formula & symmetry & method & bulk modulus K [GPa] & experiment \\
\hline
Ni2VSi & P63/mmc & DFT (r2SCAN) & 193 & - \\
BiCoO3 & Cc & r²SCAN+U & 102 & - \\
CaMg4Te5 & I-4 & r²SCAN+rVV10 & 36 & - \\
NaBrO3 (sodium bromate) & R3c & DFT (r2SCAN) & 33 & NaBrO3 (cubic, P213): bulk modulus = 29.71 GPa (single crystal, 300 K, Hill average of single-crystal constants, adiabatic, ultrasonic pulse) \\
BaSiF6 (barium fluosilicate) & F-43m & DFT (r2SCAN) & 34 & - \\
MnFe5 & P6/mmm & DFT (r2SCAN) & 120 & - \\
W2Ni3Si Laves phase & - & DFT (r2SCAN) & 288 & - \\
Fe3Ga5O12 & Pm & DFT (r2SCAN) & 174 & - \\
LiBiSe2 & R-3m & r²SCAN+rVV10 & 43 & - \\
YZn11 & Pm-3m & DFT (PBEsol) & 94 & - \\
Pd2Se & Pnma & DFT (r2SCAN) & 110 & - \\
MnV11N6H2 & Pm & DFT (r2SCAN) & 259 & - \\
Li4Ni2Fe3CrO10 & P-1 & r²SCAN+U & 155 & - \\
BaNi(SeO4)2 & R-3 & r²SCAN+U & 55 & - \\
SrMn3Sb2O9 & P63/mcm & r²SCAN+U & 126 & - \\
V3BO6 & Pnma & r²SCAN+U & 199 & - \\
TcMn2B & I-4 & DFT (r2SCAN) & 158 & - \\
ZrV2O6 & Cm & r²SCAN+U & 165 & - \\
VPd2Cu & I4/mmm & DFT (r2SCAN) & 173 & - \\
Co2VO5 & C2/c & r²SCAN+U & 128 & - \\
Ti7Ru5Os4Sb4 & R3m & DFT (r2SCAN) & 212 & - \\
VBN2 & R3m & DFT (r2SCAN) & 329 & - \\
MnGeO4 & P42/m & DFT (r2SCAN) & 254 & - \\
rhombohedral LaNiO3 & - & DFT (r2SCAN) & 186 & bulk modulus = 188 GPa (powder, room-temperature measurement) \\